Calculated properties

* Pd<sub>4</sub>RhSc<sub>5</sub> [P4/mmm], (100) plane strained biaxially by +2%: DFT (r2SCAN) c lattice constant 16.75 Å, calculated density 6.932 g/cm3, average distance from each atom to its closest neighbor 2.856 Å, d<sub>min</sub>(Rh–first shell) 2.823 Å, longest Rh–X distance (X = first-shell neighbor) 2.823 Å, out-of-plane strain normal to (100) -1.836 %
* NiTiGe [P-62m], (10-10) plane strained biaxially by +0.8%: DFT (r2SCAN) c lattice constant 3.728 Å, calculated density 7.168 g/cm3, average distance from each atom to its closest neighbor 2.462 Å, d<sub>min</sub>(Ni–first shell) 2.369 Å, longest Ni–X distance (X = first-shell neighbor) 2.981 Å, out-of-plane strain normal to (10-10) -0.722 %; vs experiment: unstrained NiTiGe (NiTiSi type, Pnma): density 7.11 g/cm³ (293 K, X-ray density, X-ray diffraction)
* N [P42/mnm], at 2 GPa: HSE06+D3 c lattice constant 4.925 Å, calculated density 1.403 g/cm3, average distance from each atom to its closest neighbor 1.101 Å; vs experiment: N2 (solid) at ambient pressure: density 1.0265 g/cm³
* hcp Ni [P63/mmc], -3% biaxial strain in the (10-10) plane: DFT-PBEsol c lattice constant 3.900 Å, calculated density 9.675 g/cm3, average distance from each atom to its closest neighbor 2.370 Å, d<sub>min</sub>(Ni–first shell) 2.370 Å, longest Ni–X distance (X = first-shell neighbor) 2.481 Å, out-of-plane strain normal to (10-10) 3.017 %; vs experiment: unstrained Ni (fcc, Fm-3m): density 8.9 g/cm³ (298 K); unstrained Ni (α, hcp, P63/mmc): a = 2.5, c = 4.09 Å
* W3VSe8 [P-6m2], -1.6% biaxial strain in the (10-10) plane: rev-vdW-DF2 c lattice constant 25.63 Å, calculated density 8.520 g/cm3, average distance from each atom to its closest neighbor 2.522 Å, d<sub>min</sub>(V–first shell) 2.478 Å, longest V–X distance (X = first-shell neighbor) 2.490 Å, out-of-plane strain normal to (10-10) 0.505 %
* Al8PAs5Sb2 [R3m], -1% biaxial strain in the (11-20) plane: hybrid DFT (HSE06) c lattice constant 79.34 Å, calculated density 3.781 g/cm3, average distance from each atom to its closest neighbor 2.450 Å, d<sub>min</sub>(As–first shell) 2.439 Å, longest As–X distance (X = first-shell neighbor) 2.479 Å, out-of-plane strain normal to (11-20) 0.620 %
* ZrCuLa<sub>3</sub>S<sub>7</sub> [P6<sub>3</sub>], (10-10) plane strained biaxially by -2.4%: hybrid DFT (HSE06) c lattice constant 6.510 Å, calculated density 4.712 g/cm3, average distance from each atom to its closest neighbor 2.457 Å, d<sub>min</sub>(Zr–first shell) 2.387 Å, longest Zr–X distance (X = first-shell neighbor) 2.431 Å, out-of-plane strain normal to (10-10) 2.389 %
* ordered Sr<sub>0.5</sub>Ca<sub>0.5</sub>MgCu<sub>2</sub> [P4/mmm], +1% uniaxial strain parallel to [100]: DFT (r2SCAN) c lattice constant 26.50 Å, calculated density 4.515 g/cm3, average distance from each atom to its closest neighbor 2.730 Å, d<sub>min</sub>(Cu–first shell) 2.463 Å, longest Cu–X distance (X = first-shell neighbor) 2.759 Å, average Poisson strain -0.360 %
* NaUN4 [R-3m]: DFT-PBEsol (remark: doubtful) c lattice constant 18.00 Å
* CO<sub>2</sub> [Pnma]: r2SCAN+D3(BJ) c lattice constant 3.649 Å, calculated density 1.738 g/cm3, average distance from each atom to its closest neighbor 1.160 Å; vs experiment: CO2 (cubic, Pa-3): density 1.56 g/cm³ (194 K)
* ordered CaHf<sub>0.5</sub>Ti<sub>0.5</sub>O<sub>3</sub> [I4/m], +2.4% uniaxial strain parallel to [100]: hybrid DFT (HSE06) c lattice constant 7.919 Å, calculated density 5.514 g/cm3, average distance from each atom to its closest neighbor 2.059 Å, d<sub>min</sub>(Ti–first shell) 1.927 Å, longest Ti–X distance (X = first-shell neighbor) 1.976 Å, average Poisson strain -0.578 %
* tetragonal Pb<sub>3</sub>O<sub>4</sub>, (100) plane strained biaxially by -2%: DFT (r2SCAN) c lattice constant 6.513 Å, calculated density 8.735 g/cm3, average distance from each atom to its closest neighbor 2.191 Å, d<sub>min</sub>(Pb–first shell) 2.162 Å, longest Pb–X distance (X = first-shell neighbor) 2.343 Å, out-of-plane strain normal to (100) 3.063 %; vs experiment: unstrained Pb3O4 (P42/mbc): a = 8.788, c = 6.551 Å, density 9.1 g/cm³ (298 K)
* wurtzite CdS [P6<sub>3</sub>mc], (10-10) plane strained biaxially by -1%: DFT-PBEsol c lattice constant 6.654 Å, calculated density 4.876 g/cm3, average distance from each atom to its closest neighbor 2.518 Å, d<sub>min</sub>(Cd–first shell) 2.518 Å, longest Cd–X distance (X = first-shell neighbor) 2.522 Å, out-of-plane strain normal to (10-10) 1.147 %; vs experiment: unstrained CdS (P63mc): c = 6.713 Å; unstrained CdS (hexagonal, P63mc): density 4.83 g/cm³ (293 K)
* BiOsCa<sub>2</sub>O<sub>6</sub> [R-3], (0001) plane strained biaxially by -3%: hybrid DFT (HSE06) (remark: doubtful: two programs disagree under PBEsol) c lattice constant 14.35 Å, calculated density 7.152 g/cm3, d<sub>min</sub>(O–first shell) 1.960 Å, longest O–X distance (X = first-shell neighbor) 1.960 Å, out-of-plane strain normal to (0001) 3.130 %
* La2YO2 [I4/mmm], +2.4% uniaxial strain along [100]: DFT (r2SCAN) c lattice constant 17.83 Å, calculated density 4.440 g/cm3, average distance from each atom to its closest neighbor 2.692 Å, d<sub>min</sub>(Y–first shell) 4.031 Å, longest Y–X distance (X = first-shell neighbor) 4.354 Å, average Poisson strain -0.587 %
* NbZr2Te3SSe2 [Cm]: r2SCAN+D3(BJ) (remark: doubtful: two programs disagree under rVV10) c lattice constant 9.439 Å
* ordered SnS<sub>1.5</sub>Se<sub>0.25</sub>Te<sub>0.25</sub> [P3m1]: r2SCAN+rVV10 (remark: doubtful: two programs disagree under rev-vdW-DF2) c lattice constant 24.44 Å
* Ga<sub>4</sub>Co<sub>5</sub>Fe [P4/mmm], (100) plane strained biaxially by -0.8%: DFT-PBEsol c lattice constant 14.03 Å, calculated density 9.226 g/cm3, average distance from each atom to its closest neighbor 2.444 Å, d<sub>min</sub>(Fe–first shell) 2.415 Å, longest Fe–X distance (X = first-shell neighbor) 2.415 Å, out-of-plane strain normal to (100) 1.131 %
* ordered In<sub>0.5</sub>Al<sub>0.5</sub>Te [R-3m]: DFT (r2SCAN) (remark: doubtful) c lattice constant 23.25 Å, shortest distance between indium and a neighbouring atom 3.340 Å
* In2Al3P5 [R3m], -1.5% biaxial strain in the (10-10) plane: DFT (r2SCAN) c lattice constant 48.26 Å, calculated density 3.505 g/cm3, average distance from each atom to its closest neighbor 2.390 Å, d<sub>min</sub>(P–first shell) 2.331 Å, longest P–X distance (X = first-shell neighbor) 2.532 Å, out-of-plane strain normal to (10-10) 1.065 %
* CuAu<sub>2</sub> [Fmmm], I4/mmm ordered phase: DFT (r2SCAN) c lattice constant 11.39 Å, calculated density 16.25 g/cm3, average distance from each atom to its closest neighbor 2.682 Å
* 3R-Nb<sub>2</sub>CS<sub>2</sub>, -0.8% uniaxial strain parallel to [11-20]: r2SCAN+D3(BJ) c lattice constant 25.51 Å, calculated density 5.536 g/cm3, average distance from each atom to its closest neighbor 2.329 Å, d<sub>min</sub>(Nb–first shell) 2.227 Å, longest Nb–X distance (X = first-shell neighbor) 2.485 Å, average Poisson strain 0.200 %; vs experiment: unstrained Nb2CS2 (R-3m): a = 3.274, c = 25.465 Å (diffraction)
* GaAuCu<sub>2</sub>Se<sub>4</sub> [I-42m], (100) plane strained biaxially by +1%: DFT (r2SCAN) c lattice constant 11.16 Å, calculated density 6.615 g/cm3, average distance from each atom to its closest neighbor 2.412 Å, d<sub>min</sub>(Au–first shell) 2.554 Å, longest Au–X distance (X = first-shell neighbor) 2.554 Å, out-of-plane strain normal to (100) -1.716 %
* Hf3Te2 [I4/mmm], +0.75% uniaxial strain along [100]: r2SCAN+D3(BJ) c lattice constant 18.17 Å, calculated density 10.64 g/cm3, average distance from each atom to its closest neighbor 2.935 Å, d<sub>min</sub>(Te–first shell) 2.914 Å, longest Te–X distance (X = first-shell neighbor) 3.020 Å, average Poisson strain -0.256 %; vs experiment: unstrained Hf3Te2 (I4/mmm): a = 3.684, c = 17.901 Å (cell quoted from ICSD entry 75936)